crystal; symmetry; case; observed; method; theoretical electronic band gap [eV]
NiPd₂Fe; P4/mmm; biaxial ε_∥ = +1%, (001) plane; -; HSE03; 0.00
NiAgAl2; Fm-3m; -; -; SCAN; 0.00
Co₃PtNi₂; P2/m; uniaxial strain ∥ [010]: +1.5%; -; HSE06; 0.00
Co7Ni2Cu; P3m1; -2.4% uniaxial strain along [0001]; -; r2SCAN; 0.00
CaSbO₃; C2/m; -; -; DSH; 2.64
CsNa₂SbSe₄; I-42m; -; -; rSCAN; 2.05
Mg₂Cd₅Te₇; R3m; biaxial ε_∥ = +1.5%, (0001) plane; -; HSE06; 1.73
B1 hafnium nitride; -; -; band gap 0 eV (a metal, no gap); HSE06; 0.00
AgZnGaSe₃; Cm; uniaxial strain ∥ [010]: +1.5%; -; HSEsol; 0.95
Zn₂Sn₂HgTe₅; P1; -; -; PBEsol; 0.00
Ba3As2S8; P-3m1; +0.75% biaxial strain in the (0001) plane; -; DD-r²SCANH; 2.79
MnNi₅; P-62m; biaxial ε_∥ = -2.25%, (0001) plane; -; PBEsol; 0.00
BaRuGa₆; P4/mmm; -; -; MS2; 0.00
CaCuO₂; P4/mmm; -; band gap 1.5 eV; PBEsol; 0.00
ZrSiS₄; I4₁/amd; at a pressure of 2 GPa; -; evGW0@r²SCAN; 2.79
Zn2WMoN4; P-6m2; -; -; B3LYP; 1.37